{"formula": "BaSb2O6", "sg": "P4/mmm", "case": "-2% biaxial strain in the (001) plane", "xc": "DFT (r2SCAN)", "(001) out-of-plane strain [%]": 1.506}
{"formula": "Ag3TaSe2Te2", "sg": "Cmm2", "xc": "DFT (PBEsol)", "hole eff. mass (directional harmonic avg.) [m_0]": 0.455, "G_VRH [GPa]": 11.99, "E_Hill [GPa]": 30.93, "Poisson's ratio from the Hill-averaged bulk and shear moduli": 0.290, "v_L (polycrystal) [km/s]": 2.519}
{"formula": "HfTiRuPtSb2", "sg": "Cc", "case": "+1.6% uniaxial strain along [010]", "xc": "rev-vdW-DF2", "theoretical direct band gap [eV]": 0.898}
{"formula": "ZrSSe", "sg": "P3m1", "xc": "PET-MAD-S 1.6+D3(BJ) (machine-learned potential)", "V/N [Å³ per atom]": 24}
{"formula": "MgAl2GeN4", "sg": "I-42m", "xc": "DFT (PBEsol)", "formation enthalpy [eV per atom]": -1.1}
{"formula": "KAlTe2", "sg": "C2/c", "xc": "DFT (r2SCAN)", "lowest zone-center optical phonon frequency (negative if imaginary) [cm-1]": 16.62, "one-third of the trace of the high-frequency dielectric tensor": 4.627, "polarization-averaged long-wavelength refractive index": 2.151}
{"formula": "Ti5Mo", "sg": "P-3m1", "xc": "DFT (PBEsol)", "formation enthalpy [eV per atom]": 0.0}
{"formula": "Ca2MgSe3", "sg": "P-3m1", "xc": "DFT (PBEsol)", "bulk modulus K [GPa]": 56}
{"formula": "CaHfIr2Al", "sg": "I-4m2", "xc": "SOGGA11", "formation enthalpy [eV per atom]": -0.9}
{"formula": "Ru3CN2", "sg": "Amm2", "xc": "DFT (PBEsol)", "V/N [Å³ per atom]": 10}
{"formula": "ordered PbSe0.5Te0.5", "sg": "R-3m", "measured": "PbSe0.5Te0.5 (alloy, Fm-3m): band gap = 0.3 eV (300 K, optical gap)", "xc": "hybrid DFT (HSE06)", "theoretical E_g [eV]": 0.9}
{"formula": "Na3AsSe4", "sg": "I-42m", "case": "lattice parameters set to Na3SbSe4 values", "xc": "DFT (LDA)", "theoretical E_g [eV]": 1.1}
{"formula": "Fe3PtNi2", "sg": "Cmmm", "xc": "hybrid DFT (HSE06)", "magnetic moment [μB per atom]": 1.9}
{"formula": "ScGaN2", "sg": "R-3m", "xc": "DFT (r2SCAN)", "average lattice thermal conductivity at 300 K [W m-1 K-1]": 11.59, "300 K lattice thermal conductivity (LTC) transverse to the c axis [W m-1 K-1]": 12.36, "c-axis lattice thermal conductivity at 300 K [W m-1 K-1]": 10.04, "orientation-averaged phonon thermal conductivity at 300 K for isotopically pure material [W m-1 K-1]": 11.65}
{"formula": "Hf3Si2", "sg": "P4/mbm", "case": "-3% biaxial strain in (110), no Poisson relaxation", "xc": "DFT (r2SCAN)", "mean nearest-neighbour distance [Å]": 2.566, "shortest Hf–neighbor distance in the first coordination shell [Å]": 2.635, "longest Hf–neighbour distance in the first coordination sphere [Å]": 2.757}
{"formula": "Cu2SnTe3", "sg": "Imm2", "case": "+1.6% biaxial strain in the (001) plane", "xc": "PBEsol+D3", "density of states within about 0.2 eV of the Fermi energy [states/eV per atom]": 0.148}
{"formula": "KZn2BSe3Cl2", "sg": "R32", "xc": "SevenNet-0 (machine-learned potential)", "remark": "doubtful: it relaxed to a cell whose proportions differ from the given one's by over 8%", "formation enthalpy [eV per atom]": -0.9}
{"formula": "GaP", "sg": "Pa-3", "measured": "GaP (F-43m): smallest direct gap = 2.78 eV (E0 end point of the alloy series)", "xc": "hybrid DFT (HSE06)", "theoretical direct band gap [eV]": 0.874}
{"formula": "K4Na3AgO4", "sg": "I-42m", "xc": "DFT (r2SCAN)", "one-third of the trace of the high-frequency dielectric tensor": 3.325, "polarization-averaged long-wavelength refractive index": 1.824, "n_e − n_o": 0.012}
{"formula": "hcp cadmium", "xc": "DFT (PBEsol)", "density of states within about 0.2 eV of the Fermi energy [states/eV per atom]": 0.218, "Fermi-surface average of v_F [10⁵ m/s]": 14.28, "direction-averaged Drude plasma frequency [eV]": 8.044, "Drude ħω_p (ab-plane component) [eV]": 7.816, "Drude ħω_p (c-axis component) [eV]": 8.483, "direction-averaged ρλ [10⁻¹⁶ Ω m²]": 11.96}
{"formula": "MgTiO3", "sg": "C2/m", "xc": "DFT (r2SCAN)", "remark": "doubtful", "electron effective mass m* [m_0]": 1.58}
{"formula": "CsCl3", "sg": "R-3m", "xc": "DFT (LDA)", "V/N [Å³ per atom]": 44}
{"formula": "PdSiSO2", "sg": "Pmma", "case": "pressure: 4 GPa", "xc": "r2SCAN+rVV10", "remark": "without LO-TO splitting", "highest-frequency Γ mode without LO–TO splitting [cm-1]": 1053}
{"formula": "BeHgCdS3", "sg": "Imm2", "xc": "DFT (r2SCAN)", "formation enthalpy [eV per atom]": -0.7}
{"formula": "Al2SSe2", "sg": "I41md", "xc": "DFT (PBEsol)", "electron effective mass m* [m_0]": 0.38}
{"formula": "VRh", "sg": "Cmmm", "case": "+1.6% uniaxial strain along [001]", "xc": "DFT (r2SCAN)", "density of states within about 0.2 eV of the Fermi energy [states/eV per atom]": 0.563, "Fermi-surface average of v_F [10⁵ m/s]": 3.047, "strain energy [meV/atom]": 3.253, "axial stress under uniaxial loading (tensile positive) [GPa]": 4.749}
{"formula": "PtAlSi", "sg": "F-43m", "case": "lattice parameters set to PtGaSi values", "xc": "r2SCAN+rVV10", "density of states within about 0.2 eV of the Fermi energy [states/eV per atom]": 0.311, "Fermi-surface average of v_F [10⁵ m/s]": 9.775, "direction-averaged Drude plasma frequency [eV]": 7.200, "direction-averaged ρλ [10⁻¹⁶ Ω m²]": 10.31}
{"formula": "SrAgSb", "sg": "P-6m2", "xc": "DFT (PBEsol)", "formation enthalpy [eV per atom]": -0.7}
{"formula": "Ba2TaSnO6", "sg": "P4/mmm", "case": "uniaxial strain ε = +1.5% along [110]", "xc": "DFT (PBEsol)", "V/N [Å³ per atom]": 14}
{"formula": "LaMgZn2", "sg": "Amm2", "xc": "hybrid DFT (HSE06)", "lowest zone-center optical phonon frequency (negative if imaginary) [cm-1]": 97.03}
{"formula": "hexagonal GST-147", "case": "under uniaxial strain of +1.5% in the [11-20] direction, other dimensions fixed", "measured": "GeSb4Te7 (amorphous): optical gap = 0.5 eV (film, optical transmission)", "xc": "hybrid DFT (HSE06)", "theoretical E_g [eV]": 0.5}
{"formula": "Au3VSe4", "sg": "P-43m", "xc": "DFT (PBEsol)", "V/N [Å³ per atom]": 26}